Simulation summary

At the WC level, a sheet of GeSb<sub>2</sub>Te<sub>4</sub> (GST124) (+3% biaxial strain in its plane) (remark: doubtful) shows an electron affinity of 4.8 eV.
At the rigid-ion Morse (force field) level, NdFeO3 (space group Pm-3m) (remark: not the ground state) shows a volume of 12 Å³ per atom. Experimentally, NdFeO3 (Pnma) has a volume of 11.82 Å³/atom (293 K, diffraction).
According to rSCAN, La<sub>2</sub>Rh<sub>2</sub>In (space group P4/mbm) has a calculated band gap of 0.0 eV.
According to DFT-PBE, LaCo<sub>4</sub>In<sub>4</sub> (space group P6<sub>3</sub>/mmc) has a largest spin moment on one atom of 0.000 μB.
According to r2SCAN+D3(BJ), AuBiCl<sub>4</sub> (space group Cmmm) has a volume of 29 Å³ per atom.
According to HSE06@PBE, Ga<sub>6</sub>AlAs<sub>6</sub>Sb (space group Cm) (at 2 GPa) has a calculated band gap of 1.2 eV.
At the DFT (LDA) level, rock-salt LaTe (space group Fm-3m) shows a density of states within about 0.2 eV of the Fermi level of 0.560 states/eV per atom and a mean Fermi velocity of 8.376 10⁵ m/s.
At the DFT-PBEsol level, TlSe-type InTlTe2 (space group I4/mcm) shows a volume of 31 Å³ per atom. In experiments on it, the volume is 32.28 Å³/atom (diffraction).
At the DFT-PBEsol level, CoPd (space group P-3m1) shows a magnetic moment of 1.1 μB per atom. In experiments on CoPd (Fm-3m), the saturation moment per atom is 1.16 μB (extrapolated to 0 K and infinite field, magnetic induction).
According to DFT-PBE, a sheet of Bi<sub>2</sub>SbAsSe<sub>3</sub>Te<sub>3</sub> (+1% biaxial strain in its plane) (remark: doubtful) has an ionization energy of 5.5 eV.
At the GLLB-SC level, B<sub>6</sub>Sb (space group R-3m) shows a hole mass (harmonic mean over directions) of 0.509 m_e.
According to DFT-PBEsol, CsYO2 (space group P63/mmc) has a density of 5.867 g/cm³, a mean distance to the nearest neighbour of 2.492 Å, a lattice constant a of 3.506 Å, a lattice constant c of 13.50 Å and a mean distance from the Y site to its 6 nearest neighbours of 2.312 Å.
According to DFT-PBEsol, CaPbTi<sub>2</sub>O<sub>6</sub> (space group P4/mmm) (on the lattice of CaPbHf2O6) has a mean distance to the nearest neighbour of 2.193 Å and a mean distance from the Ti site to its 6 nearest neighbours of 2.042 Å.
According to PBE+U, LiMnIrO<sub>4</sub> (space group Imma) has a largest spin moment on one atom of 4.000 μB.
According to DFT-PBE, VInAs (space group C2) (remark: doubtful: it includes the strain energy of another functional's geometry) has a formation energy of 0.1 eV per atom.
According to DFT-PBEsol, MnFeBi (space group P-62m) has a volume of 16 Å³ per atom.
At the rev-vdW-DF2 level, Cu2CdSnO4 (space group P4mm) (remark: doubtful) shows a magnetic moment of 0.0 μB per atom.
At the DFT-r2SCAN level, CuAlW<sub>2</sub>O<sub>8</sub> (space group C2/c) shows an electron effective mass of 1.57 electron masses.
According to DFT-PBEsol, Ge<sub>2</sub>Sn (space group P-3m1) has a density of 5.477 g/cm³, a mean distance to the nearest neighbour of 2.513 Å, a lattice constant a of 4.223 Å, a lattice constant c of 10.36 Å and a mean distance from the Sn site to its 4 nearest neighbours of 2.663 Å.
At the DFT-PBE level, HfZrTi<sub>2</sub>O<sub>8</sub> (space group Amm2) (remark: doubtful) shows an electron effective mass of 1.02 electron masses.
According to DFT-r2SCAN, AuAg<sub>2</sub>Cu<sub>2</sub>In<sub>7</sub> (space group P2) (-1% biaxial strain in the (001) plane) has a density of states within about 0.4 eV of the Fermi level of 0.343 states/eV per atom and a mean in-plane stress, positive in tension of -0.870 GPa.
According to PET-OMat-S (machine-learned potential), cubic Laves phase ScAl<sub>2</sub> has a volume of 18 Å³ per atom.
At the DFT (LDA) level, Ti<sub>2</sub>N<sub>2</sub>O (space group Cmc2<sub>1</sub>) (remark: doubtful) shows a hole mass (harmonic mean over directions) of 1.754 m_e.
According to RPBE, Sr<sub>3</sub>Zr<sub>3</sub>Sn<sub>2</sub>C<sub>2</sub> (space group P-4m2) has a formation energy of -0.2 eV per atom.